Q: What does GGA-PBE give for Li2NbBiO6 [R3] (+3.6% biaxial (0001) strain at constant perpendicular cell length)?
A: The mean nearest-neighbour (NN) spacing is 2.063 Å, the distance from lithium to the closest atom in its first coordination shell is 2.181 Å and the longest center-to-vertex distance in the Li coordination polyhedron is 2.431 Å.

Task: estimate the r²SCAN result for a nanosheet of WVS2Te2.
Answer: magnetic moment 0.10 μB per atom

Task: estimate the GGA-PBEsol result for HfZrCrN3 [P3m1] (uniaxial [1-100] strain of -0.75%).
Answer: DOS within ~0.4 eV of EF 0.305 states/eV per atom, largest local spin magnetic moment μ_spin 1.964 μ_B, strain energy 0.867 meV/atom and σ (uniaxial, tension positive) -3.135 GPa

Q: What does PET-MAD-S 1.6+D3(BJ) (machine-learned potential) give for Ba2TiSnO6 [P4/mmm] ((001) in-plane biaxial strain of +1.6%)?
A: The atomic volume is 13.6 Å³/atom.

Task: estimate the LDA result for AuInSn2 [P-3m1].
Answer: heat of formation -0.10 eV per atom

Task: estimate the SevenNet-l3i5 (machine-learned potential) result for ordered Ge1.5Si1.5N4 [P-6] ((0001) in-plane biaxial strain of -1%).
Answer: strain energy 3.067 meV/atom and ⟨σ∥⟩ (tension positive) -4.310 GPa

Task: estimate the HSE06@PBE result for ordered ZnS0.625Se0.375 [P3m1] (+2% biaxial (0001) strain at constant perpendicular cell length).
Answer: computed E_gap 2.40 eV

Q: What does r²SCAN give for VWCN [R3m] (uniaxial [0001] strain of +1%)?
A: The DOS within ~0.2 eV of EF is 0.417 states/eV per atom, the average vF is 4.708 10⁵ m/s, the strain energy is 1.048 meV/atom and the σ (uniaxial, tension positive) is 3.566 GPa.

Task: estimate the MEAM (force field) result for CoCu [P-6m2] (uniaxial [11-20] strain of -1.6%).
Answer: strain energy 1.947 meV/atom and σ (uniaxial, tension positive) -3.405 GPa

Experimentally, HfO2 (phase not stated) has a formation enthalpy of -1113 kJ/mol (298 K).
Q: What does PW91 give for cubic hafnium dioxide (remark: doubtful: it includes the strain energy of another functional's geometry)?
A: The heat of formation is -3.42 eV per atom.

Q: What does WC give for CsRbCd2F6 [Fm-3m] (uniaxial [111] strain of +2%) (remark: doubtful)?
A: The hole effective mass (harmonic mean over directions) is 0.972 m_e.

Q: What does PET-MAD-S 1.6 (machine-learned potential) give for Ba2BiTaO6 [Pmm2] (uniaxial [001] strain of +2%)?
A: The strain energy is 0.401 meV/atom and the σ (uniaxial, tension positive) is 0.283 GPa.

Q: What does GGA-PBE give for BaCaSn2O6 [P4/mmm] (remark: doubtful)?
A: The hole effective mass (harmonic mean over directions) is 1.107 m_e.

In experiments on WMoS2Se2 (alloy, P63/mmc), the optical gap is 1.74 eV (nanostructure, UV-Vis absorbance).
Task: estimate the PBE0@PBE result for WMoS2Se2 [Pm] ((001) in-plane biaxial strain of +1.5%).
Answer: computed min. direct gap 2.465 eV

Q: What does SCAN give for TiNbAl2 [P3m1]?
A: The DOS within ~0.4 eV of EF is 0.793 states/eV per atom.

Q: What does r²SCAN give for MgCdW2O8 [P2] (uniaxial [001] strain of +1.2%) (remark: doubtful)?
A: The longest center-to-vertex distance in the Mg coordination polyhedron is 2.203 Å.

Task: estimate the PBE+U result for K3FeTi7O17 [Cm].
Answer: heat of formation -3.16 eV per atom

Task: estimate the GW (G0W0 from PBE) result for KBiF4 [R-3m].
Answer: computed E_gap 7.27 eV

Experimentally, unstrained NiSi2 (Fm-3m) has a volume of 13.17 Å³/atom (diffraction).
Q: What does GFN1-xTB (tight binding) give for CaF2-type nickel disilicide (uniaxial [001] strain of +1.2%)?
A: The atomic volume is 15.0 Å³/atom.

Q: What does rigid-ion Morse (force field) give for cubic barium metastannate ((110) in-plane biaxial strain of +2.4%)?
A: The lowest zone-centre optic mode frequency (negative when imaginary) is 123.8 1/cm.

Task: estimate the GGA-PBEsol result for Ru4Pt2NiAl7 [P4mm].
Answer: DOS within ~0.4 eV of EF 0.447 states/eV per atom

Task: estimate the r²SCAN result for AgCu7O4 [C2/m].
Answer: hole effective mass (harmonic mean over directions) 0.646 m_e

Task: estimate the GGA-PBEsol result for Fe5CoNi4 [C2/m] (+6.75% shear strain between [010] and [001]).
Answer: DOS within ~0.2 eV of EF 0.829 states/eV per atom, spin polarisation near the Fermi level -52.85 % and largest local spin magnetic moment μ_spin 2.646 μ_B

Q: What does optB88-vdW give for HfTiCr2N4 [P2/m]?
A: The atomic volume is 9.8 Å³/atom.